Calculated properties

Ta3FeCo7Sn in R3m was studied in PET-OMat-S (machine-learned potential), where its mean atomic volume equals 12.9 Å^3/atom. NbRh in Pmma was studied in PET-OMat-S (machine-learned potential), where its mean atomic volume equals 16.0 Å^3/atom. Experiment gives NbRh (P4/mmm) a volume of 15.38 Å³/atom (diffraction).